Compound, Symmetry, System, Functional, Remark, Result, experiment
orthorhombic B1 La1 O3, "Pnma, #62", "(1 0 1) surface plane, against: GaN", "HSE06, as a correction to r²SCAN", -, HSE06 depth of the valence band maximum below the vacuum level 6.62 eV; HSE06 electron affinity -0.05 eV, -
tetragonal In2 Ir1 O6, "P4_2/mnm, #136", (1 1 0) surface plane, "HSE06, as a correction to r²SCAN+rVV10", -, HSE06 depth of the valence band maximum below the vacuum level 7.59 eV; electron affinity χ of the lowest-energy surface calculated with HSE06 6.40 eV, -
monoclinic Al1 As1 Cs2 Li1 P1, "C2/m, #12", (0 0 1) surface plane, "HSE06, as a correction to r²SCAN+rVV10", -, HSE06 depth of the valence band maximum below the vacuum level 1.55 eV; electron affinity χ of the lowest-energy surface calculated with HSE06 -0.63 eV, -
Mg3ZnTe4, Pmn21, (010) surface, "HSE06, as a correction to r²SCAN+rVV10", -, HSE06 depth of the valence band maximum below the vacuum level 6.28 eV; HSE06 electron affinity 3.24 eV, -
monoclinic O4 Pb1 Th1, "P2/c, #13", (1 1 -1) surface plane, "HSE06, as a correction to r²SCAN+rVV10", -, HSE06 depth of the valence band maximum below the vacuum level 7.60 eV; electron affinity χ of the lowest-energy surface calculated with HSE06 4.51 eV, -
cubic GaSb, -, (1 1 0) surface plane, "HSE06, as a correction to r²SCAN+rVV10", -, HSE06 depth of the valence band maximum below the vacuum level 4.74 eV; electron affinity χ of the lowest-energy surface calculated with HSE06 3.63 eV, "ionisation energy = 4.79 eV (single crystal, (110) face, 1x1 surface), electron affinity = 4.06 eV (single crystal, (110) face, photoelectric threshold minus gap)"
Nb3O7F, Cmmm, (100) surface, "HSE06, with the vacuum from r²SCAN+rVV10", -, HSE06 depth of the valence band maximum below the vacuum level 8.32 eV; electron affinity χ of the lowest-energy surface calculated with HSE06 5.34 eV, -
ZnTi2O2(AsO4)2, P21/c, "(100) surface, against: Si", "HSE06, as a correction to r²SCAN+rVV10", about 0.4 eV less on a face of like energy, HSE06 depth of the valence band maximum below the vacuum level 9.11 eV; HSE06 electron affinity 4.18 eV, -
orthorhombic Sb2 Se3, "Pnma, #62", (1 0 0) surface plane, "HSE06, as a correction to r²SCAN+rVV10", -, HSE06 depth of the valence band maximum below the vacuum level 5.26 eV; electron affinity χ of the lowest-energy surface calculated with HSE06 3.91 eV, "ionisation energy = 5.13 eV (orthorhombic, Pbnm setting, (100) face, XPS valence band edge and secondary electron cut-off); Sb2 Se3 (Pnma): electron affinity = 4.15 eV"
SiAsS, P2/m, (001) surface, "HSE06, as a correction to r²SCAN+rVV10", -, HSE06 depth of the valence band maximum below the vacuum level 5.39 eV; HSE06 electron affinity 3.98 eV, -
orthorhombic Ag1 Ga1 S2, "Pna2_1, #33", (0 1 0) surface plane, "HSE06, as a correction to r²SCAN+rVV10", -, HSE06 depth of the valence band maximum below the vacuum level 6.58 eV; electron affinity χ of the lowest-energy surface calculated with HSE06 4.09 eV, -
VSbO5, C2/c, (110) surface, "HSE06, with the vacuum from r²SCAN+rVV10", -, HSE06 depth of the valence band maximum below the vacuum level 10.78 eV; HSE06 electron affinity 7.29 eV, -
MoS2, P63/mmc, (0001) surface, "HSE06, as a correction to r²SCAN+rVV10", -, HSE06 depth of the valence band maximum below the vacuum level 5.48 eV; electron affinity χ of the lowest-energy surface calculated with HSE06 4.25 eV, "MoS2 (2H monolayer, P63/mmc): ionisation energy = 6.02 eV (monolayer, UPS); MoS2 (P63/mmc): electron affinity = 4 eV"
NiGe2O6, P42/mnm, (110) surface, "HSE06, as a correction to r²SCAN+rVV10", -, HSE06 depth of the valence band maximum below the vacuum level 9.14 eV; electron affinity χ of the lowest-energy surface calculated with HSE06 7.48 eV, -
triclinic Bi6 Mg1 O20 P4, "P-1, #2", "(-1 1 1) surface plane, against: InP", "HSE06, as a correction to r²SCAN", the crystal distorts in a learned potential, HSE06 depth of the valence band maximum below the vacuum level 7.11 eV; HSE06 electron affinity 2.30 eV, -
monoclinic Bi1 F8 Ga1, "C2/m, #12", (1 0 0) surface plane, "HSE06, as a correction to r²SCAN+rVV10", -, HSE06 depth of the valence band maximum below the vacuum level 11.59 eV; electron affinity χ of the lowest-energy surface calculated with HSE06 7.78 eV, -
triclinic As1 O6 Sb3, "P-1, #2", "(1 1 0) surface plane, against: water", "HSE06, as a correction to r²SCAN+rVV10", -, HSE06 depth of the valence band maximum below the vacuum level 5.68 eV; HSE06 electron affinity 2.48 eV, -
orthorhombic Cu2 Ra1 S4 Ti1, "P222_1, #17", (0 0 1) surface plane, "HSE06, as a correction to r²SCAN+rVV10", -, HSE06 depth of the valence band maximum below the vacuum level 3.00 eV; electron affinity χ of the lowest-energy surface calculated with HSE06 0.69 eV, -
orthorhombic As2 Cs4 S2 Zn3, "Cccm, #66", (1 0 0) surface plane, "HSE06, as a correction to r²SCAN+rVV10", -, HSE06 depth of the valence band maximum below the vacuum level 1.90 eV; electron affinity χ of the lowest-energy surface calculated with HSE06 -0.46 eV, -
monoclinic La4 O9 Y2, "C2/m, #12", (2 0 -1) surface plane, "HSE06, as a correction to r²SCAN", -, HSE06 depth of the valence band maximum below the vacuum level 6.65 eV; HSE06 electron affinity 1.67 eV, -
I-Cu2WS4, -, (0 0 1) surface plane, "HSE06, as a correction to r²SCAN+rVV10", -, HSE06 depth of the valence band maximum below the vacuum level 6.26 eV; HSE06 electron affinity 4.00 eV, -
monoclinic Cr2 Li2 O7, "C2/c, #15", (0 1 1) surface plane, "HSE06, as a correction to r²SCAN+rVV10", about 0.5 eV less on a face of like energy, HSE06 depth of the valence band maximum below the vacuum level 9.24 eV; electron affinity χ of the lowest-energy surface calculated with HSE06 5.42 eV, -
rhombohedral Ag1 F6 Li1, "R-3, #148", (01-12) surface plane, "HSE06, as a correction to r²SCAN+rVV10", -, HSE06 depth of the valence band maximum below the vacuum level 11.72 eV, -
NaNbMo2S6, P-3, "(0001) surface, against: TiO2", "HSE06, with the vacuum from r²SCAN+rVV10", -, HSE06 depth of the valence band maximum below the vacuum level 5.87 eV; HSE06 electron affinity 4.84 eV, -
monoclinic Nb2 O14 Ti3 W1, "P2_1/m, #11", (0 0 1) surface plane, "HSE06, as a correction to r²SCAN+rVV10", -, HSE06 depth of the valence band maximum below the vacuum level 9.81 eV; electron affinity χ of the lowest-energy surface calculated with HSE06 7.12 eV, -
tetragonal Ba1 O6 Sr1 Te1 Zn1, "P4/nmm, #129", (1 0 1) surface plane, "HSE06, as a correction to r²SCAN+rVV10", about 1.6 eV more on a face of like energy, HSE06 depth of the valence band maximum below the vacuum level 5.92 eV; HSE06 electron affinity 2.93 eV, -
tetragonal Ag1 Cs1 S1, "P4/nmm, #129", (0 0 1) surface plane, "HSE06, as a correction to r²SCAN+rVV10", -, HSE06 depth of the valence band maximum below the vacuum level 1.93 eV; electron affinity χ of the lowest-energy surface calculated with HSE06 -0.03 eV, -
CsCaSiTe3, P-31m, (0001) surface, "HSE06, as a correction to r²SCAN+rVV10", -, HSE06 depth of the valence band maximum below the vacuum level 2.78 eV; electron affinity χ of the lowest-energy surface calculated with HSE06 0.10 eV, -
trigonal C12 Ge1 Si11, "P31m, #157", "(10-10) surface plane, against: water", "HSE06, as a correction to r²SCAN+rVV10", -, HSE06 depth of the valence band maximum below the vacuum level 6.21 eV; HSE06 electron affinity 3.06 eV, -
monoclinic Bi2 Cr3 O12, "C2/c, #15", (0 1 0) surface plane, "HSE06, as a correction to r²SCAN+rVV10", -, HSE06 depth of the valence band maximum below the vacuum level 8.25 eV; electron affinity χ of the lowest-energy surface calculated with HSE06 5.65 eV, -
orthorhombic F5 K1 Mo2 O4, "Pnma, #62", (0 1 0) surface plane, "HSE06, as a correction to r²SCAN+rVV10", -, HSE06 depth of the valence band maximum below the vacuum level 10.08 eV; electron affinity χ of the lowest-energy surface calculated with HSE06 5.38 eV, -
orthorhombic B1 Gd1 O3, "Pnma, #62", "(0 1 1) surface plane, against: SiC", "HSE06, as a correction to r²SCAN", about 1.0 eV more on a face of like energy; the crystal distorts in a learned potential, HSE06 depth of the valence band maximum below the vacuum level 6.74 eV; HSE06 electron affinity 0.22 eV, -